Computed values

DFT (PBE) run on Ba₂O₆SnZr (P4/mmm) (remark: doubtful) finished: hole effective mass (harmonic mean over directions) = 1.204 mₑ
DFT-LDA run on 1T-SnSe2 (P-3m1) finished: volume = 25 Å3/atom [experiment: volume = 25.64 Å³/atom (diffraction)]
HSE06@PBE run on CdHg₂Te₃ (C2) finished: computed direct band gap = 1.399 eV
DFT (PBEsol) run on Cu₂Pt (R32) finished: ρ_calc = 13.80 g/cm³, mean nearest-neighbour (NN) spacing = 2.618 Å, lattice parameter a = 4.581 Å, lattice constant c = 12.79 Å, Cu-site bond length averaged over the 12 nearest neighbours = 2.634 Å
rVV10 run on C₃Si₃SnTi (P3m1) finished: computed band gap = 0.0 eV
DFT (PBE) run on Ga₂InO₆Sc (P3̄m1), -1% biaxial strain in the (10-10) plane finished: volume = 12 Å3/atom
DFT-LDA run on Sc3AlN4 (P-6m2) finished: volume = 12 Å3/atom
DFT (PBE) run on ordered Sn₀.₂₅Si₀.₆₂₅Ge₀.₁₂₅ (P3m1), -1% uniaxial strain along [11-20] finished: near-Fermi-level density of states (DOS, window half-width ≈ 0.2 eV) = 0.065 states/eV per atom
GFN1-xTB (tight binding) run on ordered Sn₀.₂₅Si₀.₇₅C (P4̄3m) finished: lowest zone-centre optic mode frequency (negative when imaginary) = 189.0 1/cm
PBE+D3(BJ) run on AsClCuGa (R3m) finished: volume = 23 Å3/atom
MACE-MPA-0 (machine-learned potential) run on cubic perovskite KBiO3 (Pm-3m), at 2 GPa finished: G_Hill = 53.55 GPa, Young's modulus E in the Hill approximation = 132.4 GPa, VRH Poisson's ratio = 0.237, longitudinal wave speed c_L in a polycrystal = 4.962 km s⁻¹, transverse elastic wave velocity in the polycrystal = 2.914 km s⁻¹, Θ_D (elastic) = 385.0 K
revTPSS run on β-GaNi, on the lattice of NiAl finished: B_0 = 188 GPa